Computed values

the rubidium gold bromide Rb$_{2}$AuBr (R-3m, rhombohedral) (in the Rb$_{2}$AuCl lattice) was studied in GAM, where its theoretical energy band gap equals 2.37 eV.

the zinc platinum silicide ZnPt$_{2}$Si$_{2}$ (C2/m, monoclinic) was studied in SOGGA11, where its atomic volume equals 16.3 Å³/atom.

Within vdW-DF3-opt1, TiMoAgAl (Pmmm) (remark: doubtful: it includes the strain energy of another functional's geometry) is found to have a formation enthalpy of -0.16 eV per atom.

Within r²SCAN, B1 MgSe (pressure: 3 GPa) is found to have an atomic volume of 19.6 Å³/atom.

Within RPA@r2SCAN, the strontium magnesium titanium oxide SrMgTi$_{2}$O$_{6}$ (Fm-3m, cubic) (remark: doubtful: the cell and its end members may not have kept one structure) is found to have a mixing energy relative to SrTiO$_{3}$ and MgTiO$_{3}$ in the Pm-3m structure of 4.697 meV/atom.

intermetallic Pt$_{7}$Ni (Fm-3m, cubic) (+2% (001) biaxial strain, out-of-plane dimension fixed) was studied in LDA (remark: doubtful), where its net spin moment equals 0.20 μB per atom.

Within AM05+SOC, the vanadium zirconium titanium nitride VZr$_{2}$TiN$_{4}$ (Cmmm, orthorhombic) is found to have a net spin moment of 0.13 μB per atom.

Within PBEsol+DMFT, intermetallic Mo$_{2}$RhNi (Pmmm, orthorhombic) is found to have a theoretical energy band gap of 0.00 eV.

Within HSE06, the manganese gallium selenide MnGa$_{2}$Se$_{4}$ (I-42m, tetragonal) is found to have a formation enthalpy of -0.81 eV per atom.

Within rVV10, the tantalum vanadium boride TaVB$_{4}$ (P6/mmm, hexagonal) is found to have an atomic volume of 8.6 Å³/atom.

Al$_{2}$In$_{2}$PSb$_{3}$ (R3m, rhombohedral) ((0001) in-plane biaxial strain of -3%) was studied in AM05, where its theoretical energy band gap equals 0.00 eV.

Mg3CdTe2S2 (Cmm2) was studied in LDA, where its theoretical energy band gap equals 1.30 eV.

Within r2SCAN+D3(BJ)-ATM, Ga$_{3}$In$_{2}$P$_{4}$Sb (R3m, rhombohedral) (+1.6% (0001) biaxial strain, out-of-plane dimension fixed) is found to have an energy relative to the unstrained structure of 6.382 meV/atom and a half-trace of the in-plane stress tensor (compression negative) of 2.585 GPa.

Within PBEsol, the palladium indium germanide Pd$_{3}$In$_{2}$Ge (P6/mmm, hexagonal) is found to have a formation enthalpy of -0.35 eV per atom.

LaBrI$_{2}$ (P2$_{1}$/m, monoclinic) was studied in PBEsol, where its v$_{t}$ (polycrystal) equals 1.602 km/s and its Debye characteristic temperature from elastic data equals 162.3 K.

RbClF$_{6}$ (R-3m, rhombohedral) (in the RbBrF$_{6}$ lattice) was studied in r2SCAN+D3(BJ)-ATM, where its lowest ω$_{opt}$(Γ) (< 0 if imaginary) equals -33.47 cm-1, its mean high-frequency relative permittivity equals 2.343, its long-wavelength refractive index n$_{∞}$ averaged over polarisation directions equals 1.531 and its linear birefringence (e-ray index minus o-ray index) equals 0.030.

MgSiN2 (Cm) was studied in r²SCAN (remark: without LO-TO splitting), where its highest optical phonon frequency at Γ equals 988 cm-1. As measured, MgSiN2 (wurtzite-derived orthorhombic, Pna21) has a highest zone-centre phonon of 1026 cm⁻¹ (powder, Raman).

Within PBEsol, intermetallic ZrWNb$_{2}$ (Fm-3m, cubic) is found to have a lowest ω$_{opt}$(Γ) (< 0 if imaginary) of 144.1 cm-1 and an electron mean free path (EMFP) at room temperature of 2.363 nm.

PtPd5 (P-6m2) (on the lattice of PtAg5) was studied in HSE06, where its density of electronic states g(E) within roughly 0.2 eV on either side of the Fermi level equals 1.803 states/eV per atom.

Zr2TiPd2In3 (Amm2) was studied in HSE03, where its theoretical energy band gap equals 0.00 eV.

W2NbSi6 (Fmmm) was studied in r²SCAN, where its atomic volume equals 13.8 Å³/atom.

intermetallic TiIn$_{3}$ (I4/mmm, tetragonal) was studied in optB86b-vdW, where its theoretical energy band gap equals 0.00 eV.

Within SCAN+rVV10, intermetallic CdGa$_{2}$ (I4$_{1}$/amd, tetragonal) is found to have a theoretical energy band gap of 0.00 eV.

Within r²SCAN, Zn$_{6}$Cu$_{2}$Ag$_{2}$LuLa (Imm2, orthorhombic) ((010) in-plane biaxial strain of +1.6%) (remark: without LO-TO splitting) is found to have a highest optical phonon frequency at Γ of 230 cm-1.

Within r²SCAN, Ta$_{2}$K$_{3}$SbO$_{9}$ (P-3m1, trigonal) is found to have a crystallographic density D$_{x}$ of 6.545 g/cm³, an avg. NN distance r$_{NN}$ of 2.153 Å, a lattice constant a of 5.628 Å, a unit-cell parameter c of 6.891 Å and an average Sb-site bond length (6 nearest neighbors) of 1.987 Å.

columbite TiO$_{2}$ (under uniaxial strain of +2.4% in the [010] direction, other dimensions fixed) was studied in HISS, where its theoretical energy band gap equals 4.88 eV. In the lab, TiO2 (Pbcn) shows a band gap of 3.18 eV (powder, nanostructure, valence-loss EELS and UV-VIS diffuse reflectance).

Within HSE06, the tantalum nitride TaN (P6$_{3}$/mmc, hexagonal) is found to have a density of electronic states g(E) within roughly 0.4 eV on either side of the Fermi level of 0.205 states/eV per atom.

Within DD-r2SCANH, the bismuth vanadium oxide BiVO$_{4}$ (I4$_{1}$/amd, tetragonal) (in the YVO$_{4}$ lattice) is found to have a theoretical minimum vertical band gap of 3.709 eV.

Within PBEsol, orthorhombic AgCNS is found to have an atomic volume of 19.8 Å³/atom. When it is measured, the volume is 20.16 Å³/atom (diffraction).

Within PBEsol, the yttrium iridium cobalt silicide YIrCoSi$_{2}$ (I-4m2, tetragonal) (in the CaIrCoSi$_{2}$ lattice) is found to have a density of electronic states g(E) within roughly 0.2 eV on either side of the Fermi level of 0.429 states/eV per atom, a direction-averaged ω$_{p}$ of 4.028 eV, a basal-plane Drude plasma energy ħω_p of 3.426 eV, a c-axis Drude plasma frequency of 5.020 eV, a directionally averaged resistivity–mean free path product of 15.79 10⁻¹⁶ Ω m² and a basal-plane resistivity scaling figure of merit (ρ$_{0λ}$) of 19.65 10⁻¹⁶ Ω m².

Within PBEsol, Li$_{2}$Cs$_{2}$SSe (P4mm, tetragonal) is found to have a static dielectric constant ε$_{0}$ of 9.4.

Within r²SCAN, the barium strontium gallium oxide Ba$_{2}$SrGa$_{2}$O$_{6}$ (C2/m, monoclinic) (remark: without LO-TO splitting) is found to have a highest optical phonon frequency at Γ of 754 cm-1.